Computed values

With r2SCAN+rVV10, we obtain for ClSe2TlW (Pca21, #29) a volume of 24 Å^3/atom.
With r2SCANh, we obtain for CuLiO (I4/mmm, #139) a net magnetic moment μ of 0.0 μB/atom.
Calculations on AlCDy3 (Pm-3m, #221) with r2SCAN+rVV10 yield a ΔHf of -0.5 eV/atom.
Calculations on BaPbRa (Pnma, #62) with r2SCAN+rVV10 yield a volume of 46 Å^3/atom.
Calculations on Cr7Se8 (C2/m, #12) with PBE yield a volume of 19 Å^3/atom. Experimentally, it has a volume of 18.64 Å³/atom (diffraction).
Calculations on aluminum telluride (Al2Te3) (Cc, #9) with r2SCAN+rVV10 yield a density ρ of 4.57 g cm⁻³, a decomposition energy (negative if stable) of -18 meV atom⁻¹ and a cohesive energy of 3.53 eV/atom. Experiment gives Al2Te3 (phase not stated) a density of 4.54 g/cm³ and a cohesive energy of 3.36 eV per atom (heats of formation).
Calculations on Nb4O5 (Cmmm, #65) with r2SCAN yield a ΔHf of -2.4 eV/atom.
With PBE, we obtain for BaLa2CuO5 (P4/mbm) a volume of 16 Å^3/atom.
Calculations on AgF3Mn (I4/mcm, #140) with r2SCAN+U yield a net magnetic moment μ of 0.0 μB/atom.
With r2SCAN+rVV10, we obtain for Cs2SnO3 (Cmc21) a volume of 25 Å^3/atom.
With PBE, we obtain for LaRhSr (P-3m1, #164) a density ρ of 4.73 g cm⁻³, a decomposition energy (negative if stable) of 148 meV atom⁻¹, a cohesive energy of 4.18 eV/atom and an electronic density of states at the Fermi level N(EF) of 1.10 per eV per atom.
With r2SCAN+rVV10, we obtain for As2CuKSi (I-4m2, #119) a ΔHf of -0.3 eV/atom.